indium disilicate (P21/m), ε = +1.5% along [100], all other strain components zero | HSE06 | calculated lowest direct bandgap: 4.278 eV
Cd3SSe2 (P3m1) | evGW0@r²SCAN | calculated lowest direct bandgap: 1.571 eV
potassium hexabromostannate (I4/m) | LDA | calculated lowest direct bandgap: 1.519 eV
Ga2N5Sc3 (I-4m2) | r²SCANh | calculated lowest direct bandgap: 3.149 eV
krypton (Fm-3m) | HSE06+D3 | calculated lowest direct bandgap: 8.650 eV | median of the energy distribution of optical transitions: 14.25 eV | ΔE vs. HCP: 0.01 meV/atom; vs expt.: Kr (solid, Fm-3m): band gap 11.7 eV (from Wannier series limit, n=2 and 3 lines, optical exciton series)
Mg4Pb4Te3SSe4 (P1) | MN12-SX | calculated lowest direct bandgap: 1.446 eV
C14H14N4O4 (P-1) | GAM | calculated lowest direct bandgap: 1.652 eV
Hg2SeTe5Zn4 (P3m1) | HSEsol | calculated lowest direct bandgap: 0.415 eV
cinnabar CdTe (P3121) | rMS-RPBEl | calculated lowest direct bandgap: 0.256 eV; vs expt.: CdTe (sphalerite, F-43m): band gap 1.5 eV (at Γ)
NO3Sr2Ta (Immm), (001) plane strained biaxially by +3%, remaining dimensions unchanged | revTPSS | calculated lowest direct bandgap: 0.721 eV
orthorhombic Bi2Se3 (Pnma), -0.75% uniaxial strain along [010] | PBEsol | calculated lowest direct bandgap: 0.923 eV; vs expt.: unstrained Bi2Se3 (tetradymite, R-3m): band gap 0.27 eV (298 K)
CaHfN2 (I41/amd) | r2SCAN | calculated lowest direct bandgap: 0.531 eV
C3H6N8O (P21/c), under 1 GPa pressure | HSE06+D3(BJ) | calculated lowest direct bandgap: 4.311 eV
C4H4As8 (P21/c), under 6 GPa pressure | HSE12 (remark: doubtful: the k-points may have missed a band edge, or a crossing of bands) | calculated lowest direct bandgap: 0.199 eV
MgC2 (P42/mnm), +1.5% biaxial strain in the (110) plane | AM05 | calculated lowest direct bandgap: 3.019 eV
AtI7Pb4 (Cm) | optB86b-vdW | calculated lowest direct bandgap: 2.099 eV
B6CaO12Pb2 (R-3), (0001) plane strained biaxially by -2.25%, remaining dimensions unchanged | revM11 | calculated lowest direct bandgap: 10.76 eV
Br4I2Rb2Ti (C2/m) | HSE06 | calculated lowest direct bandgap: 2.373 eV
Bi2GeO5 (Cmc21), (100)-plane biaxial strain: -2% | r²SCAN+D3(BJ) | calculated lowest direct bandgap: 3.305 eV; vs expt.: Bi2GeO5 (orthorhombic, Cmc21): optical gap 3.35 eV (powder, nanostructure, from absorption edge near 370 nm, nanosheet microflowers, UV-vis diffuse reflectance)
O8P2Pb3 (C2/m) | r²SCAN+rVV10 | calculated lowest direct bandgap: 4.018 eV
Cs2F4Sr (I4/mmm) | RS-DDH | calculated lowest direct bandgap: 10.12 eV
As2CdRb4 (R-3m), lattice parameters set to K4CdAs2 values | evGW@r²SCAN | calculated lowest direct bandgap: 2.118 eV
Sr3V2O8 (R-3m), +2% biaxial strain in the (10-10) plane, other dimensions held | LDA | calculated lowest direct bandgap: 3.797 eV; vs expt.: unstrained Sr3V2O8 (R-3m): band gap 3.45 eV (powder, 295 K, UV-visible diffuse reflectance)
BiO2SbSe (Cmmm) | HSE06 | calculated lowest direct bandgap: 1.701 eV
O8SrTiV2 (P-3m1), (11-20) plane strained biaxially by +3.6%, remaining dimensions unchanged | LDA | calculated lowest direct bandgap: 2.197 eV
Ag2F4Zn (Aem2) | PBEsol | calculated lowest direct bandgap: 1.073 eV
Cd3S6Te2Zn5 (P3m1) | HSE06 | calculated lowest direct bandgap: 1.176 eV | directional harmonic mean hole mass ⟨1/m_h*⟩⁻¹: 0.340 m_e
BiCa4ClSe2 (I4/mmm) | DD-RSH-CAM | calculated lowest direct bandgap: 2.177 eV
stannite CZGSe (I-42m) | MS2 (remark: doubtful: the gap is so narrow that the bands may be crossed or inverted) | calculated lowest direct bandgap: 0.026 eV; vs expt.: Cu2ZnGeSe4 (I-4): band gap 1.38 eV (powder, diffuse reflectance)
calcium tellurate (I41/a) | GW (G0W0@PBE) | calculated lowest direct bandgap: 4.167 eV
xenon (P63/mmc) | LDA (VWN) | calculated lowest direct bandgap: 5.810 eV; vs expt.: Xe (solid, Fm-3m): band gap 9.27 eV
C26H10F4S4 (P21/c), at 1 GPa | rev-vdW-DF2 | calculated lowest direct bandgap: 1.967 eV